First-principles data

M'-type TaYO4, substitutional strontium on the yttrium site (SrY), on 1 of 4 sublattice sites by HISS → computed widest gap near the Fermi level 5.623 eV, computed gap between filled and empty levels 0.000 eV, net spin moment of the cell 1 μB, largest spin moment on one atom 0.248 μB [lab value: TaYO4 (P2/c): optical gap 5.1 eV (at an unstated temperature, from absorption and luminescence, on a powder)]
Ta2CS2, substitutional niobium on the tantalum site (NbTa) in a sheet, on 1 of 14 sublattice sites by r²SCAN+D3(BJ)-ATM → substitution energy 0.0 eV
ZnCd3S3Se (010) (Cm), film 8.1 angstroms in thickness by r²SCAN+D3(BJ) → electron affinity 4.0 eV
Au2Nb (P6/mmm), substitutional indium on the niobium site (InNb), on 1 of 9 sublattice sites by PBEsol (remark: doubtful) → substitution energy 1.1 eV
NbCs2OCl5 (I4mm), substitutional bromine on the chlorine site (BrCl) (site 1 of 2), on 1 of 20 sublattice sites by rMS-RPBEl (remark: doubtful: it includes the strain energy of another functional's geometry) → substitution energy 0.3 eV
MgZr2Mo (P4/mmm), (110) surface, 7.2 Å film by HSE06 → work function 4.1 eV
Pd2Cu3Ga8 (Cmmm), (010) surface, 12.3 Å film by HSE06 → work function 4.4 eV
SnPd2Ti2 (0001) (R-3m), film 4.7 angstroms in thickness by PBEsol → magnetic moment 0.3 μB/atom